[DFT (r2SCAN)] tetragonal spinel manganese(II,III) oxide (remark: not the ground state): maximum local spin moment = 4.427 Bohr magnetons; vs measured: ordered moment 4.2 μB (give or take 0.1, for Mn²⁺ on the tetrahedral site, the largest, at 10 K, by neutron diffraction, on a powder of the natural mineral)
[DFT-PBE] monoclinic Mn5O8 in C2/m: maximum local spin moment = 3.574 Bohr magnetons; vs measured: ordered moment 2.4 μB (for Mn, 9 K, neutron powder diffraction)
[hybrid DFT (HSE06)] rhombohedral NiClBr in R3m, nanosheet, layer number N = 1: maximum local spin moment = 1.571 Bohr magnetons
[DFT (r2SCAN)] B2 CoFe: maximum local spin moment = 2.990 Bohr magnetons; vs measured: ordered moment 2.9 μB (for Fe, ordered alloy, neutron diffraction and magnetometer)
[HSE06+D3(BJ)] Al2AsBi in P3m1, neutral As-on-Al antisite (next to 1 As and 3 Bi), 36-atom cell: maximum local spin moment = 0.002 Bohr magnetons
[DFT (r2SCAN)] CeNiAs in P63/mmc: maximum local spin moment = 0.802 Bohr magnetons
[PBE+U] orthorhombic MnLi3O2F2 in Cmmm: maximum local spin moment = 3.820 Bohr magnetons
[SCAN] rhombohedral BiMnSbTe4 in R3m, nanosheet, layer number N = 1: maximum local spin moment = 4.307 Bohr magnetons
[DFT-PBE] tetragonal HZO in P-4m2, F incorporated on the O sublattice (next to 2 Zr), F doping level: 12.5%: maximum local spin moment = 0.149 Bohr magnetons
[DFT (r2SCAN)] orthorhombic SnGe2SiO8 in Imm2, neutral Ge-site vacancy (site 2 of 2), calculated in a cell of 36 atoms (remark: doubtful): maximum local spin moment = 0.800 Bohr magnetons
[DFT-PBE] orthorhombic AlFeF5 in Immm, (100) face, slab thickness = 7.2 Å: maximum local spin moment = 3.667 Bohr magnetons
[DFT (r2SCAN)] CsCl-type RhSc, neutral Rh-site vacancy, calculated in a cell of 32 atoms: maximum local spin moment = 0.059 Bohr magnetons
[DFT-PBEsol] cubic sodium iodide in Fm-3m, neutral interstitial H atom, calculated in a cell of 32 atoms (remark: doubtful): maximum local spin moment = 0.596 Bohr magnetons
[DFT-PBEsol] TiSiO4 in P321, N substituting for O (next to 1 Si and 1 Ti), 4.17% N (remark: doubtful): maximum local spin moment = 0.273 Bohr magnetons
[DFT-PBE] monoclinic Co4Pt2PdNiO8 in C2/m (remark: doubtful): maximum local spin moment = 0.510 Bohr magnetons
[r2SCAN0] triclinic Al3Ga2As3Sb2 in P1, neutral Al on the Sb site (next to 3 Al and 1 Ga), calculated in a cell of 30 atoms: maximum local spin moment = 0.000 Bohr magnetons
[DFT (r2SCAN)] monoclinic Ga4InAs5 in Cm, neutral As-site vacancy (site 2 of 5), calculated in a cell of 30 atoms: maximum local spin moment = 0.072 Bohr magnetons
[hybrid DFT (HSE06)] GeSi2 in Cm, neutral Si vacancy (site 2 of 8), 36-atom cell: maximum local spin moment = 0.000 Bohr magnetons
[DFT (LDA)] WPCl, neutral P on the Cl site in a sheet, calculated in a cell of 36 atoms: maximum local spin moment = 0.000 Bohr magnetons
[DFT-PBEsol] trigonal MgSr2H6 in P-3m1, neutral H-site vacancy, calculated in a cell of 27 atoms: maximum local spin moment = 0.037 Bohr magnetons
[r2SCAN+rVV10] tetragonal strontium nickel tungstate in I4/m (remark: not the ground state): maximum local spin moment = 1.678 Bohr magnetons; vs measured: ordered moment 1.9 μB (tetragonal B-site ordered double perovskite, for Ni, 1.5 K, neutron powder diffraction)
[DFT-PBEsol] CrF2 in P21/c, (001) surface, 9.4 Å film: maximum local spin moment = 3.079 Bohr magnetons
[HSEsol] chromium(III) oxychloride, nanosheet: maximum local spin moment = 2.457 Bohr magnetons
[DFT-PBEsol] triclinic Al2Ga3As5 in P1, neutral Al-site vacancy (site 1 of 2), calculated in a cell of 30 atoms: maximum local spin moment = 0.106 Bohr magnetons